Calculated properties

formula; space group; system; theory; result; measured
BaPbTi2O6; Amm2; +0.75% biaxial strain in the (001) plane; PBEsol; "unit-cell edge length a 7.909 Å; cell parameter along the b axis 5.677 Å; c lattice constant 5.666 Å; density 7.000 g cm⁻³; average nearest-neighbor distance ⟨dNN⟩ 2.032 Å; minimum first-shell distance around Ti 1.857 Å"; -
SnPtS4; P2/m; -1% biaxial strain in the (100) plane; PBE+D3(BJ); "unit-cell edge length a 5.379 Å; cell parameter along the b axis 3.592 Å; c lattice constant 6.188 Å; density 6.140 g cm⁻³; average nearest-neighbor distance ⟨dNN⟩ 2.421 Å; minimum first-shell distance around Sn 2.538 Å"; -
AlCZn; F-43m, No. 216; -; PBEsol; "unit-cell edge length a 5.242 Å; density 4.814 g cm⁻³; average nearest-neighbor distance ⟨dNN⟩ 2.270 Å"; -
O4TiV; I-4m2, No. 119; -3% isotropic strain within the (110) plane; PBE; "unit-cell edge length a 3.776 Å; c lattice constant 9.289 Å; density 4.090 g cm⁻³; average nearest-neighbor distance ⟨dNN⟩ 1.921 Å; minimum first-shell distance around Ti 1.928 Å; maximum first-shell bond length around titanium 2.004 Å"; -
GaInMn2O5; P63/mmc, No. 194; -; PBE+U; "unit-cell edge length a 3.430 Å; c lattice constant 23.04 Å"; -
Co9Cr3O16; C222, No. 21; -; PBE+U; "unit-cell edge length a 8.329 Å; cell parameter along the b axis 8.404 Å; c lattice constant 8.409 Å"; -
SnGeSSe3; -; sheet; r2SCAN; "unit-cell edge length a 3.679 Å; cell parameter along the b axis 6.379 Å; average nearest-neighbor distance ⟨dNN⟩ 2.546 Å; vertical distance between the top and bottom atoms 3.132 Å"; -
ordered Hf0.5Zr0.5MoC2; C2/m, No. 12; -1.6% isotropic strain within the (001) plane; PBEsol; "unit-cell edge length a 10.34 Å; cell parameter along the b axis 3.103 Å; c lattice constant 5.538 Å; density 9.672 g cm⁻³; average nearest-neighbor distance ⟨dNN⟩ 2.183 Å; minimum first-shell distance around Mo 2.155 Å"; -
K4P2Zn; C2221, No. 20; +3% isotropic strain within the (001) plane; r2SCAN; "unit-cell edge length a 5.874 Å; cell parameter along the b axis 10.05 Å; c lattice constant 15.54 Å; density 2.055 g cm⁻³; average nearest-neighbor distance ⟨dNN⟩ 2.877 Å; minimum first-shell distance around Zn 2.194 Å"; -
ZrSn4S10; P-3m1; -1.6% biaxial strain in the (0001) plane; PBE+D3(BJ); "unit-cell edge length a 3.602 Å; c lattice constant 29.25 Å; density 4.481 g cm⁻³; average nearest-neighbor distance ⟨dNN⟩ 2.562 Å; minimum first-shell distance around Zr 2.551 Å; maximum first-shell bond length around zirconium 2.551 Å"; -
SrPtZn; Ima2; -1.6% biaxial strain in the (001) plane; PBE; "unit-cell edge length a 4.629 Å; cell parameter along the b axis 7.758 Å; c lattice constant 7.453 Å; density 8.639 g cm⁻³; average nearest-neighbor distance ⟨dNN⟩ 2.741 Å; minimum first-shell distance around Zn 2.551 Å"; -
In2O3; R-3c; at 15 GPa; PBEsol; "unit-cell edge length a 5.410 Å; c lattice constant 13.85 Å; density 7.878 g cm⁻³; average nearest-neighbor distance ⟨dNN⟩ 2.071 Å; mean bond length between the In site and its 6 nearest neighbours 2.139 Å"; In2O3 (α, corundum, R-3c) at ambient pressure: a = 5.487, c = 14.51 Å, density 7.3115 g/cm³
CCrNTi; Cm, No. 8; -; PBEsol; "unit-cell edge length a 5.062 Å; cell parameter along the b axis 2.991 Å; c lattice constant 5.044 Å; density 5.825 g cm⁻³; average nearest-neighbor distance ⟨dNN⟩ 2.052 Å; angle β between the conventional lattice vectors a and c 110.0 degrees"; -
CGe8Si7; Cm, No. 8; at p = 6 GPa; LDA; "unit-cell edge length a 12.35 Å; cell parameter along the b axis 3.730 Å; c lattice constant 12.95 Å; density 4.472 g cm⁻³; average nearest-neighbor distance ⟨dNN⟩ 2.223 Å; minimum first-shell distance around Ge 2.002 Å"; -
thenardite-type Ag2O4S; -; -; r2SCAN; "unit-cell edge length a 5.560 Å; cell parameter along the b axis 10.97 Å; c lattice constant 12.52 Å; density 5.424 g cm⁻³; average nearest-neighbor distance ⟨dNN⟩ 1.733 Å; minimum first-shell distance around S 1.484 Å"; a = 5.796, b = 10.224, c = 12.667 Å (diffraction, on the paper's own axes), density 5450 kg/m³ (302 K)
BaO2STi; Pmm2, No. 25; -1.6% isotropic strain within the (010) plane; PBEsol; "unit-cell edge length a 3.649 Å; cell parameter along the b axis 4.793 Å; c lattice constant 4.809 Å; density 4.921 g cm⁻³; average nearest-neighbor distance ⟨dNN⟩ 2.154 Å; minimum first-shell distance around Ba 2.969 Å"; -
CaPbPd2Zr; Cmmm, No. 65; at p = 2 GPa; PBEsol; "unit-cell edge length a 10.52 Å; cell parameter along the b axis 10.97 Å; c lattice constant 3.491 Å; density 9.086 g cm⁻³; average nearest-neighbor distance ⟨dNN⟩ 2.781 Å"; -
Ag3AuCu2Sn2; Pm; -1.5% biaxial strain in the (010) plane; PBEsol; "unit-cell edge length a 5.757 Å; cell parameter along the b axis 4.627 Å; c lattice constant 5.781 Å; density 10.95 g cm⁻³; average nearest-neighbor distance ⟨dNN⟩ 2.764 Å; minimum first-shell distance around Ag 2.698 Å"; -
HfN3Nb2; P-3m1, No. 164; -; r2SCAN; "unit-cell edge length a 3.139 Å; c lattice constant 7.726 Å; density 10.24 g cm⁻³; average nearest-neighbor distance ⟨dNN⟩ 2.214 Å"; -
Ni4ZnZr; F-43m, No. 216; -; PBEsol; "unit-cell edge length a 6.681 Å; density 8.717 g cm⁻³; average nearest-neighbor distance ⟨dNN⟩ 2.488 Å; minimum first-shell distance around Zr 2.771 Å; maximum first-shell bond length around zirconium 2.893 Å"; a = 6.792 Å (powder, X-ray diffraction)
O6Si2Sn; C2, No. 5; -; LDA; "unit-cell edge length a 9.036 Å; cell parameter along the b axis 4.769 Å; c lattice constant 5.610 Å; density 3.721 g cm⁻³; average nearest-neighbor distance ⟨dNN⟩ 1.654 Å; angle β between the conventional lattice vectors a and c 90.63 degrees"; -
H6Na3O7V; R3, No. 146; -; PBE; "unit-cell edge length a 8.595 Å; c lattice constant 7.840 Å; density 2.364 g cm⁻³; average nearest-neighbor distance ⟨dNN⟩ 1.449 Å"; a = 8.51, c = 7.788 Å (298 K, X-ray diffraction)
L11 CuNi; R-3m, No. 166; -; LDA; "unit-cell edge length a 2.441 Å; c lattice constant 12.05 Å; density 9.791 g cm⁻³; average nearest-neighbor distance ⟨dNN⟩ 2.441 Å; minimum first-shell distance around Cu 2.441 Å; maximum first-shell bond length around copper 2.453 Å"; -
CoDy8Ga3; P63mc, No. 186; -; PBE; "unit-cell edge length a 10.02 Å; c lattice constant 6.931 Å"; a = 10.014, c = 6.871 Å (Pr8CoGa3 type)
LaP12Ru4; Im-3, No. 204; -; PBEsol; "unit-cell edge length a 8.037 Å; density 5.853 g cm⁻³; average nearest-neighbor distance ⟨dNN⟩ 2.350 Å; minimum first-shell distance around P 2.289 Å; maximum first-shell bond length around phosphorus 2.344 Å"; a = 8.056 Å (filled skutterudite)
BiSn; Cmce, No. 64; uniaxial strain ∥ [010]: -2.25%; PBE; "unit-cell edge length a 11.49 Å; cell parameter along the b axis 6.338 Å; c lattice constant 6.602 Å; density 9.053 g cm⁻³; average nearest-neighbor distance ⟨dNN⟩ 3.219 Å; minimum first-shell distance around Sn 3.114 Å"; -
Hf2ZrTiO8; I-42m; -; PBEsol; "unit-cell edge length a 4.996 Å; c lattice constant 10.34 Å; density 8.034 g cm⁻³; average nearest-neighbor distance ⟨dNN⟩ 1.972 Å"; -
CdS3Sn; R3m, No. 160; uniaxial strain ∥ [1-100]: -1.5%; PBE+D3(BJ); "unit-cell edge length a 3.807 Å; c lattice constant 25.46 Å; density 5.048 g cm⁻³; average nearest-neighbor distance ⟨dNN⟩ 2.554 Å; minimum first-shell distance around S 2.456 Å; maximum first-shell bond length around sulfur 3.096 Å"; -
Pb4SnS3Te2; I4mm; -; LDA; "unit-cell edge length a 4.301 Å; c lattice constant 30.19 Å; density 7.725 g cm⁻³; average nearest-neighbor distance ⟨dNN⟩ 2.885 Å; minimum first-shell distance around Pb 2.824 Å; maximum first-shell bond length around lead 3.385 Å"; -
NbReS4; P-6m2, No. 187; at p = 0.5 GPa; rev-vdW-DF2; "unit-cell edge length a 3.273 Å; c lattice constant 11.73 Å; density 6.218 g cm⁻³; average nearest-neighbor distance ⟨dNN⟩ 2.434 Å; minimum first-shell distance around S 2.404 Å; maximum first-shell bond length around sulfur 2.464 Å"; -
ordered Zr0.5Ti0.5O2; C2/m, No. 12; -; PBEsol; "unit-cell edge length a 10.89 Å; cell parameter along the b axis 3.918 Å; c lattice constant 7.702 Å; density 4.383 g cm⁻³; average nearest-neighbor distance ⟨dNN⟩ 1.946 Å; angle β between the conventional lattice vectors a and c 110.6 degrees"; Zr0.5Ti0.5O2 (orthorhombic, Pbcn): density 5.15 g/cm³ (theoretical density from unit cell)
S2SnZn; P-6m2, No. 187; -; rev-vdW-DF2; "unit-cell edge length a 3.843 Å; c lattice constant 17.26 Å; density 3.734 g cm⁻³; average nearest-neighbor distance ⟨dNN⟩ 2.437 Å"; -